First-principles data

[r2SCAN] Co2PtNi2 [R-3m]: a-axis length = 2.580 Å, unit-cell parameter c = 30.97 Å, crystallographic density Dx = 12.01 g cm⁻³, average nearest-neighbor distance = 2.479 Å, shortest interatomic distance = 2.454 Å
[HISS] α-Si3N4 [P31c]: calculated max. energy gap near EF = 6.952 eV, calculated ε(lowest unoccupied) − ε(highest occupied) = 6.952 eV; vs experiment: optical gap 5.6 eV (powder, diffuse reflectance edge)
[r2SCAN+SOC] tetragonal Au2 Si1 Te4 [I-42m], (1 0 1) surface, slab thickness = 5.2 Å: DOS within ~0.2 eV of EF = 0.755 states/eV per atom
[SOGGA] cubic Ir3 Mn1 [Pm-3m]: DOS within ~0.4 eV of EF = 0.946 states/eV per atom, spin polarization near EF = 36.58 %, maximum site-projected spin moment = 2.302 μB